Computed values

At the DFT-HSE06 level, Bi3O4I [P4/mmm] shows an average volume per atom of 19 Å³/atom.
At the DFT-PBEsol level, Ir3PtCu [No. 160] (P = 2.5 GPa) shows an average volume per atom of 14 Å³/atom.
According to PET-OMAD-S (machine-learned potential), SrHfO3 [No. 63] (under uniaxial strain of -1% in the [100] direction) has an average volume per atom of 20 Å³/atom.
At the DFT-r2SCAN level, PdAu2In [No. 156] shows an average volume per atom of 18 Å³/atom.
At the r²SCAN+SOC level, Ga4Al3P4As3 [No. 44] shows an average volume per atom of 21 Å³/atom.
According to DFT-PBEsol, TaCu3Al2 [P63/mmc] has an average volume per atom of 13 Å³/atom.
According to DFT-PBEsol, Ta2Cr3C2N3 [No. 156] has an average volume per atom of 9 Å³/atom.
According to PET-OMat-S (machine-learned potential), Sn3Ge3Se5Te [No. 99] (+1.6% biaxial strain parallel to (001)) has an average volume per atom of 27 Å³/atom.
According to rev-vdW-DF2, ordered HfTaS2.5Se1.5 [No. 156] has an average volume per atom of 22 Å³/atom.
According to PET-OMAD-S (machine-learned potential), Sc4AsTe4 [No. 12] has an average volume per atom of 25 Å³/atom.
At the r²SCAN+D3(BJ) level, C6H6N2O2 [No. 33] (P = 4 GPa) shows an average volume per atom of 8 Å³/atom. Measurements on C6H6N2O2 (Pna21) at ambient pressure find a volume of 9.22 Å³/atom (100 K, diffraction).
According to DFT-r2SCAN, LaGdGeN2O2 [No. 156] has an average volume per atom of 17 Å³/atom.
According to DFT-r2SCAN, Bi2S3 [No. 56] has an average volume per atom of 29 Å³/atom. In experiments on Bi2S3 (Pnma), the volume is 25.36 Å³/atom (diffraction).
According to HSE06+D3(BJ), C3Cl3BrN2S3 [P21/m] has an average volume per atom of 21 Å³/atom.
According to MACE-MPA-0 (machine-learned potential), Cd2Zn5Te7 [No. 160] has an average volume per atom of 32 Å³/atom.
According to rev-vdW-DF2, WS2F2 [No. 63] (remark: doubtful: two programs disagree under rev-vdW-DF2) has an average volume per atom of 20 Å³/atom.
At the SOGGA level, In5GaP5Sb [No. 25] shows an average volume per atom of 26 Å³/atom.
According to PET-OMat-S (machine-learned potential), CdHfO3 [No. 148] (P = 6 GPa) has an average volume per atom of 13 Å³/atom.
At the r²SCAN+D3(BJ) level, C11H17NO3 [No. 1] (P = 2 GPa) shows an average volume per atom of 7 Å³/atom. When C11H17NO3 (P1) at ambient pressure is measured, the volume is 8.79 Å³/atom (150 K, diffraction).
According to r²SCAN+rVV10, NbMoTi6 [No. 123] has an average volume per atom of 17 Å³/atom.
According to PET-OMat-S (machine-learned potential), Cd4HgSe5 [I4/mmm] has an average volume per atom of 24 Å³/atom.
According to rVV10, C3H9ClPb [No. 11] (P = 4 GPa) has an average volume per atom of 9 Å³/atom.
At the DFT-PBEsol level, ordered K1.5Na0.5AuAs [No. 6] (P = 8 GPa) shows an average volume per atom of 22 Å³/atom.
According to DFT-PBEsol, EuCu [No. 194] has an average volume per atom of 26 Å³/atom.
According to PBEsol+D3(BJ), Cd2Sn2SiO8 [C2/m] has an average volume per atom of 13 Å³/atom.
According to rev-vdW-DF2, Ge3C [No. 44] has an average volume per atom of 17 Å³/atom.
At the DFT-PBEsol level, Si6CSn4Ge [No. 1] (P = 6 GPa) shows an average volume per atom of 21 Å³/atom.
According to DFT-HSE06, ordered Rb0.5Na2.5As [No. 71] (+0.5% biaxial strain parallel to (010)) has an average volume per atom of 32 Å³/atom.
At the DFT-HSE06 level, ordered Mg0.25Cd0.75S0.5Se0.5 [No. 160] (+3% biaxial strain parallel to (0001)) shows an average volume per atom of 22 Å³/atom.
According to HSE12+SOC, CsBe2I5 [No. 5] has an average volume per atom of 40 Å³/atom.
At the MACE-MPA-0 (machine-learned potential) level, Cd2Zn5Se7 [No. 160] shows an average volume per atom of 25 Å³/atom.
At the DFT-PBEsol level, stannite Cu2CdSiTe4 [No. 121] (-2.4% biaxial strain parallel to (110)) shows an average volume per atom of 27 Å³/atom.